GFN1-xTB (tight binding) gives In3Ga2P4As (#160) (remark: without LO-TO splitting) a highest optical phonon frequency at Γ of 370 cm^-1.
PET-MAD-S 1.6 (machine-learned potential) gives NaZnP (P63mc) (on the lattice of NaSnP) (remark: without LO-TO splitting) a highest optical phonon frequency at Γ of 376 cm^-1.
GGA-PBE predicts that ordered In0.5Ga0.5As (#156) (in the unit cell of InGaP2) (remark: without LO-TO splitting) has a highest optical phonon frequency at Γ of 274 cm^-1.
SevenNet-0 (machine-learned potential) predicts that HfGeSi2O8 (I-4m2) (remark: without LO-TO splitting) has a highest optical phonon frequency at Γ of 1026 cm^-1.
optB88-vdW gives Pb3S2Se (Immm) (+1.5% uniaxial strain along [100]) (remark: without LO-TO splitting) a highest optical phonon frequency at Γ of 189 cm^-1.
r2SCAN meta-GGA gives a two-dimensional crystal of antimony triiodide (ε_biax = +0.8% in plane) (remark: without LO-TO splitting) a highest optical phonon frequency at Γ of 177 cm^-1.
r2SCAN meta-GGA gives antiperovskite Cr3GaN (ε_biax = -3.6% in the (001) plane, all other strains zero) (remark: without LO-TO splitting) a highest optical phonon frequency at Γ of 859 cm^-1.
rVV10 gives L12 NbRu3 (at 10 gigapascals) (remark: without LO-TO splitting) a highest optical phonon frequency at Γ of 225 cm^-1.
In experiments on unstrained AlP (zincblende, F-43m), the zone-centre TO phonon is 439.4 cm⁻¹ (single crystal). PET-OMat-S (machine-learned potential) gives zinc-blende aluminium phosphide (biaxially strained by -0.8% in the (001) plane) (remark: without LO-TO splitting) a highest optical phonon frequency at Γ of 433 cm^-1.
r2SCAN meta-GGA gives beta1-trinickel silicide (remark: without LO-TO splitting) a highest optical phonon frequency at Γ of 339 cm^-1.
PET-OMAD-S (machine-learned potential) gives the titanium germanide TiGe (#216) (at 4 gigapascals) (remark: without LO-TO splitting) a highest optical phonon frequency at Γ of 281 cm^-1.
Experiment gives unstrained GaSe0.5S0.5 (alloy, layered hexagonal, P63/mmc) a highest zone-centre phonon of 340 cm⁻¹ (Raman spectroscopy). PBE+D3(BJ) predicts that Ga2SeS (R3m) (+2.25% shear strain between [1-100] and [0001]) (remark: without LO-TO splitting) has a highest optical phonon frequency at Γ of 331 cm^-1.